Calculations on Sc2SeS2 (No. 70) with DFT-r2SCAN yield a magnetic moment per atom of 0.00 Bohr magnetons per atom.

Calculations on a dilute Os impurity in Hf2Ti2N3 (No. 12) with DFT-r2SCAN yield a dissolution energy of osmium of 2.71 eV, an enthalpy of solution of Os at saturation of 3.80 eV and an Os solute misfit volume ΔV of -1.9 Å^3.

With r²SCAN+rVV10, we obtain for Bi24PdSb7S48 (P1) a B0 of 31 GPa.

With DFT-HSE06, we obtain for Ge3N4 (P31c) a calculated band-gap energy of 3.80 eV.

Calculations on ordered CdTe0.8Se0.2 (152) (No. 44) with r²SCAN+rVV10 yield a surface energy of 0.39 J m-2.

With DFT-r2SCAN, we obtain for LiTl3O2 (No. 2) a mean atomic volume of 20.4 Å³ per atom.

Calculations on potassium hexabromostannate (No. 14) with DFT-r2SCAN yield a magnetic moment per atom of 0.00 Bohr magnetons per atom.

With r²SCAN+U, we obtain for Ca2BiCrO6 (No. 14) a B0 of 156 GPa.

Calculations on YTh5 (No. 65) with DFT-r2SCAN yield a density of 10.73 g/cm^3, an E_hull (compound itself excluded from the hull) of 40 meV/atom, an atomization energy per atom of 5.60 eV per atom and a Fermi-level density of states of 1.31 per eV per atom.

Calculations on ZrTa2B4 (001) (No. 71) with DFT-r2SCAN yield a surface energy of 4.02 J m-2.

Calculations on GdPd3As2 (No. 12) with DFT-r2SCAN yield a density of 9.69 g/cm^3, an E_hull (compound itself excluded from the hull) of -9 meV/atom, an atomization energy per atom of 4.52 eV per atom and a Fermi-level density of states of 0.43 per eV per atom.

With HSEsol, we obtain for ordered Mg0.25Cd0.5Zn0.25Te0.9375S0.0625 (No. 1) a mean atomic volume of 31.4 Å³ per atom.

Calculations on C4P2F12 (10-1) (No. 14) with r²SCAN+rVV10 yield a surface energy of 0.11 J m-2.

Calculations on the (010) surface of KCuZrS3 (Cmcm) with r²SCAN+rVV10 yield a surface energy of 0.45 J m-2.

With DFT-r2SCAN, we obtain for the point defect V_{Rh}^0 in HgRh2S4 (No. 227) a change in net spin moment caused by a single vacancy of 0.00 Bohr magnetons.

Calculations on Li4Sn3S8 (No. 166) with DFT-r2SCAN yield a B0 of 46 GPa.

With DFT-r2SCAN, we obtain for Ga4SnC4 (P63mc) a mean atomic volume of 13.1 Å³ per atom.

Calculations on HfNi3Si2 (C2/m) with DFT-r2SCAN yield a particle elongation (Gibbs–Wulff construction) of 1.03, a Wulff shape flatness of 1.02, a dominant facet family's share of the equilibrium crystal shape (ECS) area of 34.1 %, a Wulff-averaged surface energy of 2.13 J m-2, a nanoparticle formation energy (size 5 nm) of -0.512 eV per atom and an equilibrium morphology sphericity of 0.94.

With DFT-r2SCAN, we obtain for AuCu3-type ScPd3 a mean atomic volume of 15.7 Å³ per atom. Measurements on it find a volume of 15.50 Å³/atom (diffraction).

Calculations on interstitial C in Pt5AgSi (P4/mmm) with DFT-r2SCAN yield an E_bind (single C interstitial) of -1.70 eV, a partial atomic volume of a single added C atom of 8.9 Å^3 and a change in total cell magnetisation on addition of one carbon atom of 0.00 Bohr magnetons.

With HSE06, as a correction to r²SCAN+rVV10, we obtain for the (001) surface of Ru2SeS3 (P21) an ionization energy of the lowest-energy surface (HSE06) of 5.78 eV and a HSE06 electron affinity of 4.32 eV.

Calculations on Ni3IrSi2 (No. 26) with DFT-r2SCAN yield a magnetic moment per atom of 0.00 Bohr magnetons per atom.

With DFT-r2SCAN, we obtain for a dilute Se impurity in Nb10C7 (No. 12) a heat of solution of selenium on the carbon sublattice of 1.45 eV, a C-site substitutional solution enthalpy of Se at solute saturation of 3.03 eV and a volume change per Se atom substituting for C of 12.0 Å^3.

With DFT-r2SCAN, we obtain for anti-Ruddlesden-Popper Sr4Sb2O (I4/mmm) a shear modulus G of 31 GPa and an E of 75 GPa.